DFT results

| Crystal | Space group | System | measured | Method | Result |
|---|---|---|---|---|---|
| monoclinic C₅H₁₃Cl₃N₂Zn | P2₁, #4 | 8 GPa | C5H13Cl3N2Zn (P21) at ambient pressure: volume = 11.21 Å³/atom (293 K, diffraction) | PET-MAD-S 1.6+D3(BJ) (machine-learned potential) | volume 8.3 Å³ per atom |
| triclinic C₁₆H₄Cl₄N₄ | P1̄, #2 | 2 GPa | - | SG4 | calculated smallest direct gap 1.547 eV |
| monoclinic Al₂GaIn₃Sb₅P | Cm, #8 | - | - | r²SCAN | volume 30.4 Å³ per atom |
| tetragonal SnIrZrLi | P4₂/mmc, #131 | - | - | r²SCAN | density of states within about 0.4 eV of the Fermi level 0.399 states/eV per atom; energy relative to the F-43m order 305.8 meV/atom |
| triclinic CH₃N₃O₂S | P1̄, #2 | +1% [001] uniaxial strain | - | r2SCAN+D3(BJ) | calculated smallest direct gap 4.617 eV |
| Bi2SeO6 | Cmce | - | - | HSE06 | calculated band gap 1.74 eV |
| tetragonal SiSn | P4̄m2, #115 | - | - | AM05 | volume 27.0 Å³ per atom |
| tetragonal Al₃IrFe₂ | P4/mmm, #123 | - | - | PET-OMat-S (machine-learned potential) | shear modulus (Hill average) 103.9 GPa; Young's modulus (Hill average) 262.5 GPa; elastic constant C11 288.9 GPa; elastic constant C12 125.5 GPa; elastic constant C13 139.9 GPa; elastic constant C33 276.2 GPa |
| monoclinic HgSn₂Pb₃Te₆ | C2/m, #12 | - | - | PET-MAD-S 1.6 (machine-learned potential) | volume 33.2 Å³ per atom |
| antifluorite Mg2Ge | Fm-3m | - | band gap = 0.55 eV (polycrystal, thermal gap, extrapolated to 0 K) | HSE06 | calculated band gap 0.55 eV |
| hexagonal cesium dibromoiodate(I) | P6₃/mmc, #194 | - | - | WC | hole mass (harmonic mean over directions) 1.734 m_e; elastic constant C11 9.86 GPa; elastic constant C12 7.19 GPa; elastic constant C13 6.29 GPa; elastic constant C33 9.47 GPa |
| tetragonal HgCd₂MgS₄ | I4̄2m, #121 | - | - | PET-OMat-S (machine-learned potential) | volume 25.5 Å³ per atom |